Calculated properties

C₁₀H₅ClS₃ [#2] / r2SCAN+D3(BJ) (remark: doubtful) / conduction-band effective mass: 3.00 m0
BaLiBi [P63/mmc], +5.4% shear strain between [0001] and [1-100] / GLLB-SC (remark: doubtful) / conduction-band effective mass: 0.35 m0
Al₄Ga₄S₄SeTe₃ [#156], -4.5% uniaxial strain along [11-20] / DFT-LDA (remark: doubtful) / conduction-band effective mass: 0.43 m0
scheelite-type calcium molybdate [#88], +2.25% shear strain between [110] and [001] / DFT (PBEsol) / conduction-band effective mass: 2.68 m0
zinc telluride (ZnTe) [#181], -2.4% biaxial strain in the (11-20) plane / DFT (PBEsol) / conduction-band effective mass: 0.05 m0; vs observed: unstrained ZnTe (F-43m): electron mass = 0.13 m_e
Li₂SeTa₂Te₃ [#156], at 4 GPa / r2SCAN meta-GGA / conduction-band effective mass: 0.44 m0
Mg3Cd2HgSe6 [P3m1], at 8 GPa / r2SCAN meta-GGA / conduction-band effective mass: 0.15 m0
CaAl₂P₂ (calcium aluminum phosphide) [#194] / MGGAC / conduction-band effective mass: 0.38 m0